Simulation summary

CuSCN (space group P63mc) by r2SCAN+D4 => mean atomic volume 16.7 Å^3/atom [expt.: CuSCN (Pbca): volume = 16.53 Å³/atom (diffraction)]
cubic sodium chromate(VI) (space group #227) by PBE => mean atomic volume 13.0 Å^3/atom [expt.: Na2CrO4 (Cmcm): volume = 13.84 Å³/atom (diffraction)]
rhombohedral Mn2PtTiO6 (space group #146) by r2SCAN+U => mean atomic volume 10.9 Å^3/atom
tetragonal PaOCl3 (space group #136) by r2SCAN+rVV10 => mean atomic volume 26.3 Å^3/atom
orthorhombic EuSn (space group #63) by r2SCAN => mean atomic volume 32.2 Å^3/atom
tetragonal LaFeGe3 (space group #107) by PBE => mean atomic volume 19.1 Å^3/atom [expt.: volume = 19.01 Å³/atom (295 K, diffraction)]
orthorhombic ReNCl2 (space group #44) by rev-vdW-DF2 => mean atomic volume 19.4 Å^3/atom
orthorhombic YNiIr2Si2 (space group #74) by r2SCAN => mean atomic volume 15.1 Å^3/atom